Simulation summary

| Formula | Space group | Case | observed | Method | Mean atomic volume [Å^3/atom] |
|---|---|---|---|---|---|
| Ti2Nb2VN5 | I4mm | -1% equibiaxial strain in (100) | - | PET-OMat-S (machine-learned potential) | 10.0 |
| SnSi5C4Ge2 | P3m1 | +0.5% biaxial strain in the (10-10) plane | - | GFN1-xTB (tight binding) | 15.2 |
| MoReTe4 | P-6m2 | - | - | DFT-LDA | 23.7 |
| HfRh3 | Pm-3m | under 8 GPa pressure | HfRh3 (Pm-3m) at ambient pressure: volume 14.96 Å³/atom (diffraction) | DFT (PBE) | 14.8 |